{"compound": "KNaZn2Sb2", "space_group": "P-3m1", "method": "PBEsol", "remark": "doubtful", "ε(0)": 20.0}
{"compound": "trigonal potassium metaaluminate", "space_group": "P-3m1", "method": "r2SCAN", "atomic volume [A^3/atom]": 11.2, "measured": "KAlO2 (Pbca): volume 14.35 Å³/atom (diffraction)"}
{"compound": "orthorhombic TlHBr", "space_group": "Immm", "method": "PBEsol", "remark": "doubtful", "atomic volume [A^3/atom]": 30.8}
{"compound": "NiAu2Ag", "space_group": "Cm", "method": "AM05", "remark": "doubtful: it includes the strain energy of another functional's geometry", "energy of mixing ΔE_mix (reference states: Au3Ag and Ni3Ag, both in space group Pmm2) [meV/atom]": 35.65}
{"compound": "monoclinic Al2In4AsPSb4", "space_group": "C2", "system": "under 1 GPa pressure", "method": "HSE06", "unit-cell edge length a [Å]": 6.185, "unit cell dimension b [Å]": 18.58, "unit-cell edge length c [Å]": 6.186, "ρ_calc [g/cc]": 5.168, "nearest-neighbor distance averaged over all atoms [Å]": 2.623, "shortest center-to-vertex distance in the In coordination polyhedron [Å]": 2.598}
{"compound": "Sn4N4At3Br", "space_group": "Fmm2", "method": "r²SCAN+SOC", "remark": "doubtful: it includes the strain energy of another functional's geometry", "E_f [eV/atom]": 0.05}
{"compound": "Cd3SbBrCl2", "space_group": "Pm", "method": "GW (G₀W₀@r²SCAN)", "calculated band-gap energy [eV]": 1.65}
{"compound": "tetragonal ordered In0.2Ga0.8As", "space_group": "I-4m2", "system": "fixed InGa4P5 cell", "method": "SOGGA11-X", "calculated smallest direct gap [eV]": 3.509, "measured": "In0.2Ga0.8As (alloy, F-43m): band gap 1.13 eV (film, 300 K, direct; epitaxial single crystal on (100) GaAs, n = 1e17-1e18 cm-3, electroreflectance)"}
{"compound": "tetragonal ordered Li0.5Na0.5AlS2", "space_group": "I-4", "method": "PET-MAD-S 1.6 (machine-learned potential)", "incompressibility [GPa]": 44}
{"compound": "orthorhombic indium orthotantalate", "space_group": "Cmmm", "system": "-1% [100] uniaxial strain", "method": "PBEsol", "lowest zone-center optical phonon frequency (negative if imaginary) [cm⁻¹]": 25.91, "directionally averaged lattice thermal conductivity κ_L at 300 K [W/m·K]": 9.896, "direction-averaged lattice contribution to the thermal conductivity at 300 K with every element isotopically pure [W/m·K]": 9.903}
{"compound": "Mg2Ga2Se3Te2", "space_group": "P-3m1", "method": "PET-OMAD-S+D3(BJ) (machine-learned potential)", "G_H [GPa]": 23.26, "Hill Young's modulus E_H [GPa]": 59.70, "second-order elastic constant C11 [GPa]": 83.33, "second-order elastic constant C12 [GPa]": 35.19, "second-order elastic constant C13 [GPa]": 23.35, "second-order elastic constant C33 [GPa]": 84.03}
{"compound": "trigonal Ga6P2AsSb3", "space_group": "P3m1", "method": "PET-OMat-S (machine-learned potential)", "remark": "without LO-TO splitting", "top zone-centre optical mode [cm⁻¹]": 336}
{"compound": "Tl3NbSe4", "space_group": "I-43m", "method": "PET-OMat-S (machine-learned potential)", "E_f [eV/atom]": -0.59}
{"compound": "GaPS2Se2", "space_group": "P1", "method": "PBEsol", "remark": "without LO-TO splitting", "top zone-centre optical mode [cm⁻¹]": 513}
{"compound": "tetragonal Fe3N2", "space_group": "I4/mmm", "system": "+0.75% [100] uniaxial strain", "method": "BEEF-vdW", "remark": "not the ground state", "atomic volume [A^3/atom]": 9.6}
{"compound": "HfSnSi2O8", "space_group": "I-4m2", "method": "r2SCAN", "calculated smallest direct gap [eV]": 3.677}